crystal	symmetry	case	theory	atomic volume [Å³/atom]	experimental value
monoclinic W2Ru3Ni	Cm	-	HISS	13.7	-
monoclinic C10H18	P21/c	pressurized to 1 GPa	HSE06+D3	6.9	C10H18 (P21/c) at ambient pressure: volume 7.68 Å³/atom (100 K, diffraction)